Simulation summary

| crystal | space group | system | experiment | functional | remark | result |
|---|---|---|---|---|---|---|
| Ta3W2Mo | P4/mmm | - | - | EAM (force field) | - | K_0 234 GPa |
| SrTeO4 (strontium tellurate) | R-3m | - | - | MACE-MPA-0 (machine-learned potential) | doubtful: the cell is unstable against strain in DFT | K_0 115 GPa |
| ZrPdGeSi | Pmn21 | - | - | GGA-PBEsol | - | average volume per atom 16.1 A^3/atom |
| Fr2Li2Hg2Te3Se | C2 | - | - | r²SCAN | doubtful | average high-frequency dielectric constant 6.476; long-wavelength index of refraction (isotropic average) 2.545 |
| Ta3MoW4 | Cmmm | - | - | r²SCAN | - | theoretical density 17.28 g/cm³; ⟨d_NN⟩ 2.771 Å; a-axis lattice constant 6.418 Å; b 9.078 Å; c 4.533 Å; average nearest-neighbor distance at the 8-coordinate Mo site 2.771 Å |
| Co2MnNiB2 | Fmm2 | - | - | r²SCAN | - | average volume per atom 9.0 A^3/atom |
| ZnTiN2 (zinc titanium nitride) | I-42d | - | - | LDA | - | conduction-band effective mass 0.69 m_0 |
| ScGaAlN3 | Imm2 | - | - | LDA | - | minimum optical phonon frequency ω_min at the Γ point (imaginary modes negative) 163.0 cm^-1 |
| BaSr2Mg6N6 | P-31m | - | - | GGA-PBEsol | - | harmonic mean of the directional hole effective masses 0.447 m_0; Voigt–Reuss–Hill shear modulus 69.34 GPa; VRH-averaged elastic modulus E 168.0 GPa; highest phonon frequency at q = 0 for the cell used in the calculation 504.0 cm^-1; alloy formation enthalpy from the P-3m1 parent compounds SrMg2N2 and BaMg2N2 9.793 meV/atom; VRH Poisson's ratio 0.211 |
| PbGe3Se2Te2 | Cm | - | - | HSE06 | - | calculated minimum direct band gap 1.045 eV |
| LaNiSi2 | R-3m | at the lattice parameters of SrNiSi2 | - | GGA-PBEsol | - | room-temperature resistivity 20.1 micro-ohm cm |
| InSbS3 | Cmc21 | -2.4% uniaxial strain along [010] | - | rVV10 | without LO-TO splitting | highest phonon wavenumber at q = 0 (without LO–TO splitting) 293 cm^-1 |
| SiC (silicon carbide) | Imm2 | +1.5% (001) biaxial strain | - | LDA | - | strain energy 7.763 meV/atom; mean in-plane stress σ_∥ (positive = tensile) 7.278 GPa |
| Zn6SSeTe4 | P3m1 | - | - | PET-MAD-S 1.6 (machine-learned potential) | - | minimum optical phonon frequency ω_min at the Γ point (imaginary modes negative) 29.16 cm^-1; average κ_L at 300 K 8.490 W/m-K; lattice contribution to the thermal conductivity normal to the c axis at 300 K 9.142 W/m-K; lattice thermal conductivity parallel to c (300 K) 7.184 W/m-K; direction-averaged lattice contribution to the thermal conductivity at 300 K with every element isotopically pure 8.754 W/m-K |
| GaAl2Sb3 | Imm2 | - | - | HSE06 | - | calculated energy gap 1.41 eV |
| PbHg3TeSe3 | Cm | - | - | evGW0@r2SCAN | - | calculated minimum direct band gap 1.516 eV |
| LaY3Sb2Se2 | Pm | -1.5% biaxial strain in the (100) plane, other dimensions held | - | r²SCAN | - | density of electronic states g(E) within roughly 0.2 eV on either side of the Fermi level 0.388 states/eV per atom; strain energy 6.261 meV/atom; mean in-plane stress σ_∥ (positive = tensile) -2.459 GPa |
| La4Pt3O8 | I4/mmm | - | - | GGA-PBEsol | without LO-TO splitting | highest phonon wavenumber at q = 0 (without LO–TO splitting) 604 cm^-1 |
| L21 TaCo2Al | - | - | ordered moment = 0.75 μB (for Co) | HSE06 | - | density of electronic states g(E) within roughly 0.2 eV on either side of the Fermi level 0.150 states/eV per atom; spin polarization ratio near the Fermi energy 84.94 %; largest local magnetic moment (spin contribution) 1.374 Bohr magnetons |
| KC | Immm | - | - | WC | - | calculated energy gap 3.62 eV |
| Ca2CdWO6 | R3 | - | - | B1WC | - | calculated energy gap 4.58 eV |
| CdZn4Te5 | R3m | - | - | LDA | doubtful: it includes the strain energy of another functional's geometry | enthalpy of formation -0.36 eV/atom |
| Y2PtNi | P4/mmm | - | - | MS-B86bl | - | average volume per atom 20.3 A^3/atom |
| LaBiAl2O6 | Imm2 | - | - | r²SCAN | - | minimum optical phonon frequency ω_min at the Γ point (imaginary modes negative) 48.40 cm^-1; long-wavelength index of refraction (isotropic average) 2.227 |